Calculated properties

r2SCAN run on Zr2Al3 (#83) finished: cell length a = 6.657 Å, unit-cell parameter c = 4.190 Å, crystal density = 4.712 g cm⁻³, ⟨dNN⟩ = 2.852 Å, minimum atomic pair distance r_min = 2.811 Å [lab value: Zr2Al3 (Fdd2): density 4.7 g/cm³ (X-ray density)]
PBEsol+D3(BJ) run on La4B2N5 (#12) finished: density of states within about 0.4 eV of the Fermi energy = 0.141 states/eV per atom
PET-OMat-S (machine-learned potential) run on SrAg2InGa (#44), Ag_{In}^{0}, 25-atom cell, chemical potentials of the pure elements finished: defect formation enthalpy ΔHf = 0.33 eV
HSE06 run on Ta8Pt(100) slab (#139), 9.6-Å-thick slab finished: density of states within about 0.2 eV of the Fermi energy = 0.795 states/eV per atom
PBEsol run on Ta2GaC MAX phase, Zr_{Ta}, 1 of 16 replaced finished: substitution energy = -0.58 eV
vdW-DF3-opt1 run on SrMgAg2Ga2, (10-10)-oriented film, ~12 Å thick, outermost Ag replaced by Hg finished: calculated band-gap energy = 0.00 eV
WC run on MoFe2Pt3 (P4/mmm), (110) surface, 7.6 Å film finished: magnetization M = 1.14 μ_B/atom
PBEsol run on Li3MgRh4Zn4 (#8) finished: ΔEf = -0.26 eV atom⁻¹
HSE06 run on Ag8Cu(001) slab (#2), 12.2-Å-thick slab (remark: doubtful: it includes the strain energy of another functional's geometry) finished: γ_surf = 0.92 J m⁻²
PBEsol run on V3Mo2(11-20) slab (#166), 6.3-Å-thick slab finished: work function = 4.81 eV
PBEsol run on palmierite-type Sr3V2O8, Sn_{V}, x_Sn = 25% finished: net spin magnetisation per cell = 1 μ_B
HLE17 run on wolframite-type ScNbO4, Sn_{Nb}, 1 of 8 replaced finished: calculated maximum gap around the Fermi energy = 3.236 eV, calculated energy of the lowest unoccupied state relative to the highest occupied state = 0.000 eV [lab value: undoped ScNbO4 (monoclinic wolframite-type, P2/c): band gap 4.8 eV (powder, UV-vis diffuse reflectance)]
PBEsol run on YNi2Zn3 (P6/mmm), Hf substituting for Y, 1 in 6 finished: substitution energy = 0.63 eV
r2SCAN run on Al2PBi (#122) finished: directional harmonic mean hole mass ⟨1/mh*⟩⁻¹ = 0.255 m0, shear modulus (VRH average) = 37.74 GPa, E_Hill = 94.80 GPa, single-crystal elastic constant C11 = 99.76 GPa, single-crystal elastic constant C12 = 45.97 GPa, single-crystal elastic constant C13 = 48.46 GPa
r2SCAN+D3(BJ) run on Mg7ReC12 (#1), middle dopant–dopant configuration (remark: doubtful: it includes the strain energy of another functional's geometry) finished: E_int of the pair (< 0 for attraction) = -0.587 eV
PBEsol run on MgFeRhPt (#216), Rh_{Mg}^{0}, periodic cell with 32 atoms finished: density of states within about 0.4 eV of the Fermi energy = 0.807 states/eV per atom, degree of spin polarisation around EF = -63.57 %, net spin magnetisation per cell = 33.32 μ_B, highest spin magnetic moment among all atomic sites = 3.263 μ_B
HSE12 run on antiperovskite Cr3NAs (remark: doubtful) finished: volume = 12.0 Å3/atom [lab value: volume 11.59 Å³/atom (diffraction)]
PBEsol+DMFT run on HfCoPdIn (F-43m) finished: highest long-lived on-site d-electron moment in the paramagnetic (PM) phase = 0.729 μ_B, instantaneous d-shell moment (maximum over sites) = 1.527 μ_B
r2SCAN+SOC run on Ca5Zn4Ga (#123) finished: density of states within about 0.2 eV of the Fermi energy = 0.593 states/eV per atom
PBEsol+DMFT run on Co4PtAl5 (#123) finished: highest long-lived on-site d-electron moment in the paramagnetic (PM) phase = 0.150 μ_B, instantaneous d-shell moment (maximum over sites) = 1.318 μ_B, quasiparticle mass renormalization = 1.329
HSE06 run on Cu2MoTe4 (#82), v_{Te}^{0}, 35-atom cell, chemical potentials of the pure elements (remark: doubtful: it includes the strain energy of another functional's geometry) finished: defect formation enthalpy ΔHf = 2.38 eV
PBEsol+SOC run on Hf2CrIn (#123) finished: density of states within about 0.2 eV of the Fermi energy = 0.745 states/eV per atom
LDA run on InAuZrTe3, (010)-oriented film, ≈8-Å-thick layer, indices in the ordered crystal's lattice basis finished: work function = 4.25 eV
HSE06 run on Sr2AlGeAs (#11) finished: volume = 29.8 Å3/atom